Compound  Space group  Case  Theory  B0 [GPa]  lab value
TiTa2Ru3  P4/mmm, no. 123  -  DFT (PBEsol)  259  -
antifluorite Li2Te  Fm-3m, no. 225  -  DFT (PBEsol)  28  -
face-centered cubic Au  -  -  DFT (PBEsol)  175  bulk modulus = 171 GPa (fcc, 298 K, from elastic constants)
ordered Ge0.25Si0.75  Fmm2, no. 42  -  DFT (PBEsol)  80  -
Cu3Au-type Cu3Pd  -  -  DFT (PBEsol)  177  -
NbWMoNi  F-43m, no. 216  -  DFT (r2SCAN)  241  -
Ti2NbCN2  I4mm, no. 107  -  DFT (PBEsol)  298  -
Pd2AuAgSn  P3m1, no. 156  -  PET-MAD-S 1.6 (machine-learned potential)  108  -
HfTaNb2C4  P4/mmm, no. 123  -  MACE-MPA-0 (machine-learned potential)  328  -
hexagonal LiI  -  -  DFT (PBEsol)  16  LiI (NaCl structure, Fm-3m): bulk modulus = 17.1 GPa (298 K, adiabatic)
rock-salt CsBr  Fm-3m, no. 225  -  PET-OMAD-S (machine-learned potential)  12  CsBr (Pm-3m): bulk modulus = 15.8 GPa (295 K, average of room-temperature measurements in Landolt-Börnstein)
MoSi3C4  P3m1, no. 156  -  DFT (PBEsol)  225  -
BaCuSF  P4/nmm, no. 129  -  DFT (PBEsol)  70  -
Ti3Al  P63/mmc  -  DFT (PBEsol)  122  bulk modulus = 113 GPa
BeSO4  I-4, no. 82  -  DFT (PBEsol)  32  -
BaSiF6  R-3m, no. 166  -  DFT (r2SCAN)  65  -
Ta2NbB6  R-3m, no. 166  -  DFT (PBE)  300  -
HfZn3  Fm-3m  -  DFT (LDA)  137  -
rock-salt ZrN  -  at 5 GPa  PET-OMAD-S (machine-learned potential)  266  ZrN (Fm-3m) at ambient pressure: bulk modulus = 248 GPa
zinc-blende Sn0.5Ge0.5  -  -  PET-OMAD-S (machine-learned potential)  49  -
MgCu2  P6/mmm, no. 191  -  PET-OMat-S (machine-learned potential)  80  MgCu2 (Fd-3m): bulk modulus = 87.99 GPa (298 K, adiabatic)
Ca2Si  Fm-3m, no. 225  -  DFT (PBEsol)  39  -
ScAl2GaN4  R-3m, no. 166  -  PET-OMat-S (machine-learned potential)  219  -
ordered Mg0.5Hg0.5S  P-4m2, no. 115  -2% biaxial strain in the (001) plane  DFT (PBEsol)  62  -
In2GaAlAs4  P-42m, no. 111  -  DFT (PBEsol)  63  -
cubic BAs  F-43m, no. 216  at 2.5 GPa  DFT (PBEsol)  150  BAs (zinc blende, F-43m) at ambient pressure: bulk modulus = 148 GPa
Nb3ZrN4  P-6m2, no. 187  -  SevenNet-0 (machine-learned potential)  305  -
marcasite-type RuTe2  -  -  DFT (PBEsol)  124  -
Nb2FeRuSb2  P-4m2, no. 115  -  DFT (PBEsol)  184  -
antiperovskite Sr3PbO  -  -  DFT (PBEsol)  46  -
ZnGeN2  R-3m, no. 166  -2.4% biaxial strain in the (0001) plane  DFT (PBEsol)  256  -
zinc-blende BeSe  F-43m  -1.5% biaxial strain in the (001) plane  DFT (PBEsol)  86  unstrained BeSe (zinc blende (B3), F-43m): bulk modulus = 92.2 GPa (powder, 300 K)